Within DFT-r2SCAN, Mo4FeB3 (space group I4/mcm) is found to have a max. atomic moment of 2.31 μ_B, a saturation magnetization of 0.00 T, a Fermi-level spin polarization magnitude of 0.00 % and an energy change from FM to the most stable non-FM ordering of -29 meV per magnetic atom.
Within DFT-r2SCAN, Sc3MgIn4 (space group I4/mmm) (remark: the magnetic order is undecided) is found to have a max. atomic moment of 0.38 μ_B, a saturation magnetization of 0.06 T, a Fermi-level spin polarization magnitude of 10 % and an energy change from FM to the most stable non-FM ordering of 1 meV per magnetic atom.
ScFeGe (space group P-62m) was studied in DFT-r2SCAN, where its max. atomic moment equals 2.79 μ_B, its saturation magnetization equals 0.00 T, its Fermi-level spin polarization magnitude equals 0.00 % and its energy change from FM to the most stable non-FM ordering equals -9 meV per magnetic atom. Measurements on it find an ordered moment of 0.53 μB (hexagonal Fe2P-type, single crystal, for Fe, 4 K, single-crystal neutron diffraction).
Within DFT-r2SCAN, ZrFe6Ge6 (space group P6/mmm) is found to have a max. atomic moment of 2.54 μ_B, a saturation magnetization of 0.00 T, a Fermi-level spin polarization magnitude of 0.00 % and an energy change from FM to the most stable non-FM ordering of -33 meV per magnetic atom. As measured, it has an ordered moment of 1.96 μB (for Fe, 2 K, powder neutron diffraction).
Nb2V (space group I4/mmm) was studied in DFT-r2SCAN, where its max. atomic moment equals 1.22 μ_B, its saturation magnetization equals 0.00 T, its Fermi-level spin polarization magnitude equals 0.00 % and its energy change from FM to the most stable non-FM ordering equals -29 meV per magnetic atom.
Within DFT-r2SCAN, Sc3Ga4 (space group Immm) (remark: the magnetic order is undecided) is found to have a max. atomic moment of 0.22 μ_B, a saturation magnetization of 0.00 T, a Fermi-level spin polarization magnitude of 0.00 % and an energy change from FM to the most stable non-FM ordering of -1 meV per magnetic atom.
Within r²SCAN+rVV10, HfTaSe4 (space group P3m1) is found to have a max. atomic moment of 0.44 μ_B, a saturation magnetization of 0.00 T, a Fermi-level spin polarization magnitude of 0.00 % and an energy change from FM to the most stable non-FM ordering of -8 meV per magnetic atom.
Within DFT-r2SCAN, Ba3GaO5 (space group I4/mcm) is found to have a max. atomic moment of 0.50 μ_B, a saturation magnetization of 0.08 T, a Fermi-level spin polarization magnitude of 100 % and an energy change from FM to the most stable non-FM ordering of 24 meV per magnetic atom.
Ti6InSb (space group Amm2) was studied in DFT-r2SCAN, where its max. atomic moment equals 0.94 μ_B, its saturation magnetization equals 0.00 T, its Fermi-level spin polarization magnitude equals 0.00 % and its energy change from FM to the most stable non-FM ordering equals -35 meV per magnetic atom.
Within DFT-r2SCAN, TiNi4P2 (space group P42/mnm) (remark: the magnetic order is undecided) is found to have a max. atomic moment of 0.29 μ_B, a saturation magnetization of 0.10 T, a Fermi-level spin polarization magnitude of 0.00 % and an energy change from FM to the most stable non-FM ordering of 2 meV per magnetic atom.
Y2Hf2N3 (space group R-3m) was studied in DFT-r2SCAN (remark: the magnetic order is undecided), where its max. atomic moment equals 0.07 μ_B, its saturation magnetization equals 0.06 T and its Fermi-level spin polarization magnitude equals 9 %.
CrTiN2 (space group R-3m) was studied in DFT-r2SCAN, where its max. atomic moment equals 2.23 μ_B, its saturation magnetization equals 0.65 T, its Fermi-level spin polarization magnitude equals 81 % and its energy change from FM to the most stable non-FM ordering equals 132 meV per magnetic atom.
MgMn2O4 (space group I41/amd) was studied in r²SCAN+rVV10, where its max. atomic moment equals 3.23 μ_B, its saturation magnetization equals 0.00 T and its energy change from FM to the most stable non-FM ordering equals -73 meV per magnetic atom. Measurements on MgMn2O4 (phase not stated) find a saturation moment per atom of 0.029 μB (4.2 K, approximate).
Mn3Co4Ga (space group I4/mmm) was studied in DFT-r2SCAN, where its max. atomic moment equals 3.12 μ_B, its saturation magnetization equals 1.55 T, its Fermi-level spin polarization magnitude equals 72 % and its energy change from FM to the most stable non-FM ordering equals 94 meV per magnetic atom.